First-principles data

* Sb3 Se2 in #166, neutral Sb self-interstitial (Sb_i), 35-atom cell, Sb-rich: optB86b-vdW (remark: doubtful: it includes the strain energy of another functional's geometry) defect formation energy 1.01 eV
* Mg5 Pt2 in #2, neutral Mg monovacancy (V_Mg) (next to 5 Mg and 3 Pt), 28-atom cell, Pt-rich: HSE06 (remark: doubtful: it includes the strain energy of another functional's geometry) defect formation energy 0.34 eV
* 3R beta-CuCNS in R3m, Ga substituting for C, 1 in 8: PBEsol energy of substitution 1.76 eV
* ThSb, (110) film, about 11 Å thick, with Gd for the outermost Th: r2SCAN magnetization M 2.03 μ_B/atom
* Al2 C1 S1 in #115, Hg at the Al position (Hg_Al), 1 in 16: LDA (remark: doubtful) net spin magnetic moment per cell 0.000 Bohr magnetons, maximum site-projected spin moment 0.000 Bohr magnetons
* Co4Pd3 in Immm: r2SCAN magnetization M 1.21 μ_B/atom
* La5In2As in I4/mcm, neutral As-on-In antisite, 32-atom cell: r2SCAN average outward displacement of the defect's nearest neighbors -0.119 Å, largest displacement magnitude among host-lattice atoms 0.345 Å
* SnGe5Te6 in Cm, In substituting for Ge (site 4 of 5), 1 in 15: r2SCAN+rVV10 (remark: doubtful: it includes the strain energy of another functional's geometry) energy of substitution -0.41 eV
* ordered Zr0.5Ti0.5Se1.25Te0.75 in #1, neutral Ti monovacancy (V_Ti), 36-atom cell: r2SCAN+D3(BJ) electronic density of states near the Fermi level (within about 0.4 eV) 0.309 states/eV per atom
* Nb7 Ru1 in #139: PET-OMat-S (machine-learned potential) K_0 189 GPa
* Ga1 Mg1 Nb1 Os1 (110) in #216, 19.9 Å film: PBEsol work function Φ 4.25 eV
* PbO2 in I4/m: PBEsol formation energy -0.87 eV/atom; vs experimental value: PbO2 (plattnerite, P42/mnm): formation enthalpy -277.4 kJ/mol (298.15 K)
* uraninite (UO2), neutral interstitial Cu atom (Cu_i), 24-atom cell, O-rich: OFR2 (remark: doubtful: it includes the strain energy of another functional's geometry) defect formation energy 3.61 eV
* In1 Mg3 Zn2 in #123: r2SCAN+SOC electronic density of states near the Fermi level (within about 0.2 eV) 0.320 states/eV per atom
* ordered TiCl1.5Br1.5 in #189, neutral Br monovacancy (V_Br), 24-atom cell, from the pure elements: r2SCAN+D3(BJ) defect formation energy 3.28 eV
* Cu1 Pt2 Ti1 in #139: PET-OMat-S (machine-learned potential) elastic constant C44 107.9 GPa, Voigt-Reuss-Hill Poisson ratio ν_VRH 0.309
* Al2 As3 In1 in #36: HISS (remark: doubtful) electron effective mass m* 0.19 m₀
* 3R-AgGaO2: LAK theoretical largest energy gap near the Fermi level 1.319 eV, theoretical energy gap between occupied and unoccupied states 1.319 eV; vs experimental value: band gap 2.5 eV (3-layer polytype, powder, diffuse reflectance)
* Ge3 La1 Pt1 (100) in #107, 4.5 Å film: r2SCAN+SOC work function Φ 4.29 eV
* Ir1 Sn1 in #164, Ge at the Ir position (Ge_Ir), 1 in 18: r2SCAN+SOC (remark: doubtful: it includes the strain energy of another functional's geometry) energy of substitution 0.70 eV
* gamma-MnO2 (001) in #12, 15.0 Å film: HISS (remark: not the ground state) magnetization M 1.00 μ_B/atom
* LaYAu4 in P4/mmm, (110) surface, 10.6 Å film: HSE06 work function Φ 3.34 eV
* Ag1 Al1 (110) in #123, 10.1 Å film: HISS theoretical VBM–CBM gap 0.00 eV
* Li2 O3 Pb1, thin (010)-oriented layer, about 14 Å thick: PBEsol valence band maximum below the vacuum level 5.40 eV